Calculated properties

When IrGaGe (F-43m) (lattice parameters set to CoGaGe values) is calculated with PBEsol+SOC, the density of states within about 0.2 eV of the Fermi level is 0.484 states/eV per atom and the mean Fermi velocity is 7.788 10⁵ m/s.
We ran PBEsol on zinc-blende CdS (F-43m) (-1% uniaxial strain along [001]) and found that its calculated smallest direct gap is 0.988 eV. Experimentally, unstrained CdS (sphalerite, F-43m) has a band gap of 2.4 eV.
We ran r²SCAN on Ga2STe2 (I41md) and found that its energy of formation is -0.46 eV per atom.
When YIrSi3 (I4mm) is calculated with HSE06, the lowest optical phonon at the zone centre (negative if imaginary) is 117.2 cm⁻¹.
We ran PBEsol on EuGe2-type BaSi2 (-0.75% biaxial strain parallel to (0001)) and found that its volume is 24.2 Å³ per atom. In experiments on unstrained BaSi2 (P-3m1), the volume is 25.20 Å³/atom (diffraction).
When TiCuAl (Imma) is calculated with optB86b-vdW (remark: doubtful: it includes the strain energy of another functional's geometry), the energy of formation is -0.31 eV per atom.
We ran SCAN on TaGaAl2 (I4/mmm) and found that its volume is 15.5 Å³ per atom.
When A15 V3Ge (Pm-3n) (+2.4% shear strain between [001] and [110]) is calculated with HSE06, the calculated band gap is 0.00 eV. Experimentally, unstrained V3Ge (A15, Pm-3n) has a band gap of 0 eV (a metal, no gap).